Calculated properties

At the r²SCAN level, ZrHfGe2O8 in C222, orthorhombic (at the lattice parameters of HfZrMo2O8) shows a calculated band-gap energy of 2.95 eV.
At the LDA level, SnK2GeCl6 in Pm, monoclinic (-0.75% (100) biaxial strain) shows a calculated minimum direct band gap of 3.101 eV.
At the SevenNet-0+D3(BJ) (machine-learned potential) level, stishovite (silica) in P4_2/mnm, tetragonal shows a V/N of 7.9 Å3/atom. When it is measured, the volume is 7.77 Å³/atom (diffraction).
At the SevenNet-l3i5 (machine-learned potential) level, Ta2CrN3 in Immm shows a minimum optical phonon frequency ω_min at the Γ point (imaginary modes negative) of 46.80 cm-1.
At the r²SCAN level, indium niobate (InNbO4) in P-4m2, tetragonal (at 6 GPa) shows an orientationally averaged effective hole mass (harmonic average) of 1.481 m₀.
At the r²SCAN level, ZrVC2 in R-3m (remark: without LO-TO splitting) shows a highest Γ-point phonon frequency of 696 cm-1.
According to PBE+U, In5Ir6Gd3 in Immm, orthorhombic has a length of lattice vector a of 4.617 Å, a unit-cell parameter b of 9.604 Å and a unit cell dimension c of 13.20 Å.
At the rev-vdW-DF2 level, Sc2Ge2Te5 in P-3m1, trigonal (P-3m1 chemical order, 43% hetero-pairs) shows an energy per atom referenced to the P-3m1-ordered phase with 29% unlike pairs of 9.189 meV atom⁻¹.
According to PBEsol, LuYO3 in P3m1, trigonal has a V/N of 12.7 Å3/atom.
According to PBEsol, a two-dimensional (2D) nanosheet of W3Se5S (isotropic in-plane strain of +2%) has a calculated minimum direct band gap of 1.484 eV.
At the PBE level, yttrium scandate (YScO3) in P6_3/mmc, hexagonal (+1.5% (0001) biaxial strain) shows an εzz (z normal to the (0001) plane) of -1.431 %.
At the PBE level, Ni19Y5B6 in P6/mmm, hexagonal shows a V/N of 12.1 Å3/atom.
According to AM05, Sb2RuFeO6 in Pmm2 (remark: doubtful) has a total magnetic moment per atom of 0.31 μB per atom.
According to PBE, PdCo3 in Imm2, orthorhombic (FM ordering) has a heat of formation of 0.08 eV per atom.
At the rev-vdW-DF2 level, HfWSe4 in P3m1, trigonal shows a heat of formation of -0.75 eV per atom.
According to PBE, TiWO4 in Cmmm, orthorhombic has a heat of formation of -2.42 eV per atom.
According to PBEsol+U, HfGeO4 in I41md has an electron effective mass m* of 0.32 m₀.
At the LAK level, Ta2NbHf2C5 in Imm2, orthorhombic shows a V/N of 11.9 Å3/atom.
According to PBE, CuRhCs4C4 in P-3m1, trigonal has a heat of formation of 0.07 eV per atom.
According to PBEsol, SnGeSb4Te8 in Cm has a min. Sn–1NN distance of 2.887 Å and a first-shell Sn bond distance (max.) of 3.352 Å.
At the PBE level, In2TeS in P2/m shows a mass density of 5.383 g/cm^3 and a mean nearest-neighbour (NN) spacing of 2.660 Å.
At the PET-OMAD-S (machine-learned potential) level, Fe2SSe in P-6m2, hexagonal (at 2 GPa) shows a V/N of 12.6 Å3/atom.
According to r²SCAN, WRbN2F in P4/mmm, tetragonal has a length of lattice vector a of 3.960 Å, a unit cell dimension c of 4.383 Å, a mass density of 7.645 g/cm^3 and a mean nearest-neighbour (NN) spacing of 2.186 Å.
According to PBEsol, a two-dimensional (2D) nanosheet of lead telluride (PbTe) has a VBM depth below vacuum of 4.48 eV.